## CoO in R3m
PBE+U results
largest single-site spin moment (m<sub>max</sub>): 2.558 μB
observed: CoO (rock salt, Fm-3m): ordered moment 3.7 μB (for Co)

## In<sub>6</sub>N<sub>5</sub>P in #8
PET-MAD-S 1.6 (machine-learned potential) results
remark: without LO-TO splitting
maximum zone-center phonon frequency (no LO-TO splitting): 579 cm-1

## InGaS2 in P63mc, on the lattice of InGaSe2
PET-OMAD-S+D3(BJ) (machine-learned potential) results
lowest optical phonon frequency at Γ (imaginary shown as negative): 15.37 cm-1

## MoHfN<sub>2</sub> in #187, +0.5% biaxial strain in the (11-20) plane
optB88-vdW results
DOS near E<sub>F</sub> (about ±0.2 eV): 0.652 states/eV per atom
E<sub>strained</sub> − E<sub>unstrained</sub>: 0.937 meV atom⁻¹
direction-averaged in-plane stress σ<sub>ip</sub> (positive for tension): 2.589 GPa

## orthorhombic ZnSnN2 in Pna21
DFT-PBEsol results
remark: doubtful: it includes the strain energy of another functional's geometry
E<sub>f</sub>: -0.07 eV/atom

## ordered Sn<sub>0.5</sub>Si<sub>1.5</sub>GeC in #38
MACE-MPA-0 (machine-learned potential) results
remark: doubtful: it relaxed to a cell whose proportions differ from the given one's by over 8%
E<sub>f</sub>: 0.29 eV/atom

## Ga3TeSeS, sheet
DFT-r2SCAN results
E<sub>f</sub>: -0.60 eV/atom

## Ge8SSe7 in Pm
DFT (LDA) results
E<sub>f</sub>: -0.30 eV/atom

## Te<sub>3</sub>MoO<sub>12</sub> in #148, +1% biaxial strain in the (0001) plane, other dimensions held
DFT-PBE results
remark: doubtful
orientationally averaged effective hole mass (harmonic average): 6.512 m_e
E<sub>strained</sub> − E<sub>unstrained</sub>: 1.515 meV atom⁻¹

## Sc2TiS4Cl2 in I4/mmm
PET-OMat-S (machine-learned potential) results
E<sub>f</sub>: -1.54 eV/atom

## VWSi4 in Cmmm, +1% uniaxial strain along [100]
DFT-PBEsol results
volume: 13.1 Å3/atom

## GaAlN2 in C2/m, on the lattice of ScAlN2
DFT-PBEsol results
lowest optical phonon frequency at Γ (imaginary shown as negative): 120.2 cm-1
mean high-frequency relative permittivity: 7.426
static refractive index n(0) averaged over directions: 2.725
observed: Al0.5Ga0.5N (alloy, P63mc): electronic permittivity 4.4 (film, in the basal plane, infrared ellipsometry)